DFT results

Calculations on the V<sub>Ir</sub><sup>0</sup> defect in SrMgIrGe<sub>2</sub> (space group I-4m2) (25-atom cell) with optB88-vdW yield a density of states within about 0.4 eV of the Fermi energy of 0.523 states/eV per atom.
With DFT-LDA, we obtain for bcc silver a density of states within about 0.4 eV of the Fermi energy of 0.299 states/eV per atom.
Calculations on LaCr<sub>4</sub>Al<sub>8</sub> (space group C2/m) with DFT-LDA yield a density of states within about 0.4 eV of the Fermi energy of 0.844 states/eV per atom, a spin polarisation near the Fermi level of -3.53 % and a maximum atom-resolved spin moment of 0.404 μ_B.
Calculations on the Cr<sub>Pt</sub> defect (next to 1 S, 2 Se and 3 Te) in Pt<sub>2</sub>S<sub>2</sub>SeTe (space group Cm) (1 in 12) with r2SCAN+rVV10 yield a density of states within about 0.4 eV of the Fermi energy of 0.167 states/eV per atom, a spin polarisation near the Fermi level of 4.57 %, a M<sub>tot</sub> per cell of 2.946 μ_B and a maximum atom-resolved spin moment of 2.931 μ_B.
With DFT-LDA, we obtain for double perovskite Ba<sub>2</sub>NiOsO<sub>6</sub> a density of states within about 0.4 eV of the Fermi energy of 0.666 states/eV per atom, a spin polarisation near the Fermi level of 7.15 % and a maximum atom-resolved spin moment of 1.465 μ_B. In experiments on it, the ordered moment is 2.13 μB (for Ni, 5 K, neutron powder diffraction in 45 kOe).
With DFT-LDA, we obtain for Hf2ZrIrAu2Al3 (space group Amm2) a density of states within about 0.4 eV of the Fermi energy of 0.571 states/eV per atom.
Calculations on the Cd<sub>Al</sub> defect in NbNiAl<sub>2</sub> (space group P4/mmm) (1 in 16) with rVV10 yield a density of states within about 0.4 eV of the Fermi energy of 0.416 states/eV per atom.
With r2SCAN meta-GGA, we obtain for the Sb<sub>Ga</sub><sup>0</sup> defect (next to 2 P and 2 Sb) in In<sub>3</sub>Ga<sub>3</sub>P<sub>2</sub>Sb<sub>4</sub> (space group Cm) (36-atom cell) a density of states within about 0.4 eV of the Fermi energy of 0.080 states/eV per atom.